Simulation summary

RbAuSe2O8 in P-1
functional: r2SCAN
volume: 16 Å³/atom
measured: RbAuSe2O8 (C2/m): volume = 15.55 Å³/atom (diffraction)

Hf3GeO8 in I-42m
functional: GAM
volume: 11 Å³/atom

WTiS3Te in P3m1
functional: HSE06+D3(BJ)
volume: 19 Å³/atom

Al2GaB2P5 in Cm
functional: HSE06
volume: 17 Å³/atom

Hf-Nb compound HfNb4 in C2/m
functional: PBEsol
volume: 18 Å³/atom

yttrium scandium gallium nitride YSc2GaN4 in Cmmm
functional: PBEsol
volume: 12 Å³/atom

Co2Zn2Ge in P-3m1
functional: HSEsol
volume: 13 Å³/atom

Pd-Mg-In compound Pd3Mg2In in P-3m1
functional: r2SCAN
volume: 16 Å³/atom

PtS (platinum monosulfide) in P42/m, -1.5% uniaxial strain along [110]
functional: r2SCAN
volume: 17 Å³/atom
measured: unstrained PtS (P42/mmc): volume = 18.36 Å³/atom (diffraction)

Ca-Zr-Ir compound CaZr2Ir2 in I4/mmm, +1.5% biaxial strain in the (001) plane
functional: mBEEF
volume: 22 Å³/atom

Sr-Mg-Ag compound SrMg2Ag3 in P6/mmm
functional: r2SCAN
volume: 23 Å³/atom

Na2AcYS4 in P2/m, at 4.5 GPa
functional: r²SCAN+SOC
volume: 23 Å³/atom

scandium yttrium aluminum nitride Sc2YAlN4 in P3m1
functional: PBEsol
volume: 14 Å³/atom

Ru in Fmm2
functional: LAK
volume: 14 Å³/atom
measured: Ru (P63/mmc): volume = 13.55 Å³/atom (diffraction)

BaSnO3 (barium tin oxide) in R-3
functional: TM
volume: 16 Å³/atom
measured: BaSnO3 (Pm-3m): volume = 13.87 Å³/atom (diffraction)

V-Ta compound VTa2 in P-3m1
functional: PET-OMat-S (machine-learned potential)
volume: 17 Å³/atom

magnesium cadmium mercury sulfide MgCd2HgS4 in P3m1
functional: r²SCAN+D3(BJ)
volume: 24 Å³/atom

sodium rubidium thallium bromide NaRb2TlBr6 in R-3
functional: vdW-DF3-opt1
volume: 33 Å³/atom

Hg3Zn3Se5Te in P3m1
functional: PBEsol
volume: 26 Å³/atom

scandium nitride Sc2N in P-3m1
functional: r²SCAN+rVV10
volume: 16 Å³/atom

AgGaO2 in I-42d, -1.2% uniaxial strain along [110]
functional: PBEsol
volume: 13 Å³/atom
measured: unstrained AgGaO2 (Pna21): volume = 13.59 Å³/atom (293 K, diffraction)

Na3MoO3F3 in R3, -3% biaxial strain in the (0001) plane
functional: PET-OMat-S (machine-learned potential)
volume: 13 Å³/atom
measured: unstrained Na3MoO3F3 (R3): volume = 13.31 Å³/atom (diffraction)

AgPO3 in C2/m
functional: r2SCAN
volume: 11 Å³/atom
measured: AgPO3 (P21/c): volume = 13.11 Å³/atom (diffraction)

ε-tantalum mononitride in P-62m
functional: HSEsol
volume: 11 Å³/atom
measured: volume = 11.34 Å³/atom (diffraction)

potassium rhodium fluoride KRhF6 in R-3, at 5 GPa
functional: PBEsol
volume: 12 Å³/atom

NaS (sodium disulfide) in P-1
functional: PET-OMat-S+D3(BJ) (machine-learned potential)
volume: 23 Å³/atom
measured: NaS (R-3m): volume = 26.23 Å³/atom (diffraction)

CdHg2Zn3Te6 in P3m1
functional: Stillinger-Weber (force field)
volume: 31 Å³/atom

WGe in P4/nmm
functional: r2SCAN
volume: 15 Å³/atom

gold iridium sulfide AuIrS2 in R-3m
functional: HSE06
volume: 19 Å³/atom

SnGe5Se5Te in P3m1, at 1.5 GPa
functional: BEEF-vdW
volume: 25 Å³/atom

TaReS3Te in P3m1
functional: HSE06+D3(BJ)
volume: 18 Å³/atom

Y-Ni-Ag compound YNiAg in Cmcm
functional: r2SCAN
volume: 19 Å³/atom